With AM05, we obtain for ordered Cs₀.₅Rb₀.₅InCl₃ (space group Cm) a theoretical band gap of 3.11 eV.
Calculations on MgCd₂S₃ (space group Cmc2₁) with r2SCAN meta-GGA yield a lowest optical phonon at the zone centre (negative if imaginary) of 48.78 cm⁻¹, a mean electronic relative permittivity of 4.746 and a long-wavelength refractive index (mean over directions) of 2.179.
Calculations on Cs₂GeP₂ (space group Ibam) (-2.4% biaxial strain in the (100) plane) with DFT-LDA yield an energy relative to the unstrained cell of 7.343 meV/atom and a mean in-plane stress, positive in tension of -1.544 GPa.
Calculations on YLu₃Co₄C₄ (space group I4̄2m) with MACE-MPA-0 (machine-learned potential) yield a formation energy of -0.39 eV/atom.
With r²SCANh, we obtain for HfS₂ (space group R3̄m) a theoretical smallest direct gap of 2.934 eV.
Calculations on YGa₂AlN₄ (space group Pmm2) (on the lattice of ScGa2AlN4) with r2SCAN meta-GGA yield a static dielectric constant of 10.5.
Calculations on IrSi₂ (space group Cmce) with r2SCAN meta-GGA yield a formation energy of -0.51 eV/atom.
With DFT (PBEsol), we obtain for Y₃Rh₂Ag (space group P4/mmm) (on the lattice of Sc3Rh2Ag) a density of states within about 0.2 eV of the Fermi level of 0.570 states/eV per atom, a Drude plasma energy (mean over directions) of 5.170 eV, a Drude plasma energy (in the basal plane) of 5.475 eV, a Drude plasma energy (along c) of 4.496 eV, a resistivity times mean free path, ρλ (mean over directions) of 10.83 10⁻¹⁶ Ω m² and a resistivity times mean free path, ρλ (in the basal plane) of 9.262 10⁻¹⁶ Ω m².
With HSE06 hybrid DFT, we obtain for LiNbIrGa (space group F-43m) a theoretical smallest direct gap of 1.752 eV.
When unstrained ZnS (10-layer polytype, P63mc) is measured, the volume is 19.76 Å³/atom (diffraction). Calculations on ZnS (space group P3m1) (-2% biaxial strain in the (11-20) plane) with MACE-MPA-0 (machine-learned potential) yield a volume of 19.8 Å³/atom.
Calculations on CuSbS (space group Pnma) with PET-OMAD-S (machine-learned potential) yield a bulk modulus of 63 GPa.
Calculations on ordered Zn₀.₂₅Mg₀.₇₅ (space group P6̄m2) with DFT-LDA yield a volume of 19.4 Å³/atom.
With LAK, we obtain for ordered TiIn₀.₅Al₀.₅ (space group P4/mmm) a density of states within about 0.2 eV of the Fermi level of 0.756 states/eV per atom and a mean Fermi velocity of 3.364 10⁵ m/s.
Calculations on TiRuC (space group Pmn2₁) with r2SCAN meta-GGA yield an electron-phonon coupling constant λ of 0.403 and an electrons' mean free path at 300 K of 3.455 nm.
With PET-OMat-S (machine-learned potential), we obtain for Mg3CdRh4Ge2 (space group Cm) a bulk modulus of 97 GPa.
With HSE06 hybrid DFT, we obtain for CaLaNiCu (space group Amm2) (-4.5% uniaxial strain along [001]) (remark: without LO-TO splitting) a highest zone-center phonon frequency of 181 cm-1.
When BN (P63/mmc) is measured, the band gap is 6.4 eV (hexagonal, approximate). With HSE06 hybrid DFT, we obtain for h-BN a theoretical band gap of 5.55 eV.
Calculations on MgScAu₂Si₂ (space group P6̄m2) with LDA (VWN) yield a theoretical band gap of 0.00 eV.
With DFT (PBEsol), we obtain for CsMg₄PAs₂ (space group P4/mmm) (at 4.5 GPa) a lowest optical phonon at the zone centre (negative if imaginary) of 69.95 cm⁻¹.
Calculations on Fr₂RbH₃ (space group I4/mmm) (-2% biaxial strain in the (100) plane) with DFT (PBEsol) (remark: without LO-TO splitting) yield a highest zone-center phonon frequency of 666 cm-1.
With GFN1-xTB (tight binding), we obtain for Sn₂PbSi₅ (space group P4̄2m) (-2.25% uniaxial strain along [001]) (remark: without LO-TO splitting) a highest zone-center phonon frequency of 422 cm-1.
With DFT (PBEsol), we obtain for PbGe9Si2 (space group P3m1) a formation energy of 0.11 eV/atom.
With AM05, we obtain for NiAu₃ (space group P4/mmm) (-4.5% biaxial strain in the (001) plane) a theoretical band gap of 0.00 eV.
With r2SCAN meta-GGA, we obtain for BaSr3O4 (space group Pm-3m) (at 2 GPa) a volume of 18.0 Å³/atom.
Calculations on NbAuAl (space group P6̄m2) with GAM yield a lowest optical phonon at the zone centre (negative if imaginary) of 81.22 cm⁻¹.
With MACE-MPA-0 (machine-learned potential), we obtain for Au₂PdSn (space group I4̄m2) a lowest optical phonon at the zone centre (negative if imaginary) of 60.41 cm⁻¹.
With DFT (PBEsol), we obtain for Ba₂ZrGeO₆ (space group P4/mmm) (remark: doubtful) a hole mass (harmonic mean over directions) of 1.188 m_e.
With PET-OMAD-S (machine-learned potential), we obtain for ordered Cs₀.₅K₀.₅RbTe (space group P3̄m1) (remark: without LO-TO splitting) a highest zone-center phonon frequency of 109 cm-1.
As measured, SiC (phase not stated) at ambient pressure has a static permittivity of 10 (labelled high frequency). With r2SCAN meta-GGA, we obtain for 10H-SiC (space group P3m1) (at 12 GPa) a static dielectric constant of 9.7.
With optB88-vdW, we obtain for RbAgZrF6 (space group P312) a theoretical band gap of 3.29 eV.
With DFT-LDA, we obtain for Nb₆AlSn (space group Pm3̄) a formation energy of -0.20 eV/atom.
Calculations on LiAg₂Si (space group Fm3̄m) with HISS yield a lowest optical phonon at the zone centre (negative if imaginary) of 99.37 cm⁻¹.